{"compound": "Ag2CaGeS4", "space_group": "I222, #23", "system": "[100] axis strained uniaxially by -0.75%", "method": "r²SCAN+D3(BJ)", "calculated lowest direct bandgap [eV]": 0.821}
{"compound": "PbZnP2", "space_group": "P-4m2, #115", "method": "r2SCAN", "heat of formation [eV/atom]": -0.08}
{"compound": "MnGa4", "space_group": "Im-3m", "system": "+1% biaxial strain in the (001) plane", "method": "r2SCAN", "crystal density [g/cm3]": 6.322, "average nearest-neighbor distance ⟨d_NN⟩ [angstrom]": 2.424, "shortest bond length from Mn to its first coordination sphere [angstrom]": 2.424, "longest Mn–neighbour distance in the first coordination sphere [angstrom]": 2.424, "ε_⊥ (normal to the (001) plane) [%]": -0.604}
{"compound": "SnGeSe3", "space_group": "P2_1/c, #14", "method": "DD-r²SCANH", "calculated E_gap [eV]": 1.55}
{"compound": "LiTiTe2", "space_group": "P-3m1", "method": "GAM", "heat of formation [eV/atom]": -0.40}
{"compound": "ordered PbHf0.5Ti0.5O3", "space_group": "Imm2, #44", "system": "8 GPa", "method": "HISS+SOC", "calculated E_gap [eV]": 3.40}
{"compound": "Fe2SiGe", "space_group": "P4/mmm", "method": "HSE06", "bulk modulus K [GPa]": 258}
{"compound": "CrNb3C4", "space_group": "Pm-3m, #221", "system": "(001)-plane biaxial strain: -2%", "method": "r2SCAN", "net spin moment [μ_B/atom]": 0.28}
{"compound": "defect stannite ZnGa2Se4", "space_group": "I-42m", "method": "HSE06", "calculated lowest direct bandgap [eV]": 2.098, "expt.": "band gap 2.32 eV (defective stannite, single crystal, 298 K, optical absorption)"}
{"compound": "ordered HgMo0.5W0.5O4", "space_group": "C2, #5", "method": "optB86b-vdW+U", "remark": "doubtful: it includes the strain energy of another functional's geometry", "enthalpy of mixing ΔH_mix from the C2/c end members HgWO4 and HgMoO4 [meV atom⁻¹]": -0.590}
{"compound": "V2HfN", "space_group": "P4/nmm, #129", "method": "MS1", "heat of formation [eV/atom]": -0.90}
{"compound": "Zn2CaCs2Se3S", "space_group": "Cm, #8", "system": "in the Cs2SrZn2Se3S lattice", "method": "OFR2", "calculated E_gap [eV]": 2.00}
{"compound": "PbSb2O6-type CaSb2O6", "space_group": "P-31m", "system": "-4.5% biaxial strain in the (0001) plane", "method": "rev-vdW-DF2", "remark": "doubtful", "reciprocal of the direction-averaged inverse hole effective mass [m_e]": 2.321}
{"compound": "SnMoO4", "space_group": "P2_13, #198", "system": "(001)-plane biaxial strain: +1.5%", "method": "PBEsol", "total energy per atom referenced to zero strain [meV atom⁻¹]": 0.904, "⟨σ_∥⟩ (tension positive) [GPa]": 0.559}
{"compound": "Cu3Au-type Pt3V", "system": "[001] axis strained uniaxially by +1.5%", "method": "GAM", "lowest zone-center optical phonon frequency (negative if imaginary) [cm^-1]": 122.1}
{"compound": "sulfur dioxide", "space_group": "Aea2, #41", "method": "r²SCAN+D4", "cell volume per atom [Å^3/atom]": 16.9, "expt.": "volume 18.45 Å³/atom (143 K, diffraction)"}
{"compound": "ordered MgSe0.5Te0.5", "space_group": "P3m1, #156", "method": "PBEsol on HSE06 bands + SOC", "one-third of the trace of the electron mobility tensor at 300 K [cm2/V·s]": 291.0, "electron mobility in the ab plane at 300 K [cm2/V·s]": 289.7, "electron mobility parallel to c at 300 K [cm2/V·s]": 293.4, "mean μ_e in the strained plane at 300 K [cm2/V·s]": 289.7, "mobility of electrons along the normal to the strained plane at T = 300 K [cm2/V·s]": 293.4, "directionally averaged hole mobility at 300 K [cm2/V·s]": 34.47}
{"compound": "barium yttrium oxide", "space_group": "Cmcm, #63", "method": "HSE12s", "calculated E_gap [eV]": 4.66}
{"compound": "LaCaCsCl6", "space_group": "P312, #149", "method": "PBEsol", "remark": "doubtful", "reciprocal of the direction-averaged inverse hole effective mass [m_e]": 1.861}
{"compound": "Cr4TaTi", "space_group": "F-43m, #216", "system": "(110)-plane biaxial strain: +1%", "method": "r²SCAN+rVV10", "cell volume per atom [Å^3/atom]": 13.5}
{"compound": "InLu5", "space_group": "P4/mmm, #123", "method": "HSE06", "bulk modulus K [GPa]": 45}
{"compound": "SrPbZnO2ICl", "space_group": "Cm", "method": "mBJ", "reciprocal of the direction-averaged inverse hole effective mass [m_e]": 1.162}
{"compound": "ordered Ga0.8Al0.2As", "space_group": "I-4m2, #119", "method": "GFN1-xTB (tight binding)", "shear modulus (VRH average) [GPa]": 28.55, "Hill-averaged Young's modulus [GPa]": 73.13, "polycrystalline Poisson's ratio ν (Hill average)": 0.281, "hardness (Vickers, empirical estimate) [GPa]": 4.311, "v_L (polycrystal) [km/s]": 4.418, "isotropic aggregate V_S [km/s]": 2.439}
{"compound": "SnAu2Sb", "space_group": "R-3m, #166", "system": "(11-20)-plane biaxial strain: -1.5%", "method": "r2SCAN", "cell volume per atom [Å^3/atom]": 22.8}